orthorhombic TlTaB2O6 (space group Pmn21, no. 31); r2SCAN; volume 14 A^3/atom
triclinic (ClO2F)2(Cl2)(ClF3)2 (space group P-1, no. 2); r²SCAN+rVV10; volume 17 A^3/atom
rhombohedral Co3V2O8 (space group R-3m, no. 166); r²SCAN+rVV10; volume 11 A^3/atom [lab value: Co3V2O8 (Cmce): volume = 11.07 Å³/atom (diffraction)]
CoMn5N4 (space group P4/mmm); r2SCAN; volume 10 A^3/atom
Si4BiAs5 (space group P-3m1); r²SCAN+rVV10; volume 25 A^3/atom
rhombohedral ZnIn2S4 (space group R3m); r²SCAN+rVV10; volume 23 A^3/atom [lab value: volume = 22.65 Å³/atom (diffraction)]
Li2ZrWO6 (space group R3); r2SCAN; volume 11 A^3/atom
PbPdO2 (space group Imma), no spin; PBE; volume 16 A^3/atom [lab value: PbPdO2 (Imma): volume = 15.05 Å³/atom (diffraction)]
orthorhombic ZrI3 (space group Cmcm, no. 63); r²SCAN+D4; volume 39 A^3/atom [lab value: ZrI3 (P63/mcm): volume = 37.78 Å³/atom (diffraction)]
monoclinic Li9Ge2 (space group C2/m, no. 12); r2SCAN; volume 16 A^3/atom
YbSb2O4Cl (space group Pnc2); r2SCAN; volume 16 A^3/atom
RbOH (space group P21/c); PBE; volume 17 A^3/atom